Rh<sub>3</sub>CuAl<sub>2</sub> (P4/mmm, tetragonal) by PBEsol+DMFT => max. long-lived d moment (PM state) 0.060 Bohr magnetons, largest instantaneous d-shell moment m<sub>inst</sub> 1.139 Bohr magnetons, effective mass enhancement 1.114
CsLiTe (P4/nmm) by DFT (PBEsol) => ε<sub>s</sub> 8.8
WVSi<sub>2</sub> (P-6m2, hexagonal) by r2SCAN meta-GGA => average volume per atom 14.0 Å³/atom
bcc W, uniaxial [111] strain of -0.5% by DFT (PBEsol) => N(E) within ~0.2 eV of E<sub>F</sub> 0.461 states/eV per atom, average Fermi velocity 8.221 10⁵ m/s, intraband plasma frequency ω<sub>p</sub> (isotropic average) 7.842 eV, intraband plasma energy for polarisation parallel to the basal plane 7.829 eV, unscreened plasma frequency along c 7.869 eV, ⟨ρλ⟩ (orientational average) 7.845 10⁻¹⁶ Ω m²; vs experiment: W (Im-3m): product of resistivity and mean free path 10.1 10⁻¹⁶ Ω m² (film, by Fuchs' model, Fuchs-Sondheimer fit of resistivity against thickness); unstrained W (Im-3m): plasma energy 6.2 eV (295 K, Drude fit), plasma energy 6.41 eV (Drude fit by eye to infrared optical constants)
Li4CaN2 (I41/amd) by HSE06 hybrid DFT => computed energy band gap 2.32 eV
CaIn2PbBr6 (R3), +3% uniaxial strain along [0001] by SevenNet-0 (machine-learned potential) => strain energy per atom 0.568 meV/atom, uniaxial normal stress (compression negative) 0.144 GPa
Cs₂KAlCl₆ (Fm3̄m, cubic), constrained to the Cs₂KScCl₆ lattice by r2SCAN0 => computed lowest direct band-gap energy E<sub>dir</sub> 6.998 eV
Pd<sub>6</sub>InSb (P-6m2, hexagonal) by OFR2 => N(E) within ~0.2 eV of E<sub>F</sub> 0.392 states/eV per atom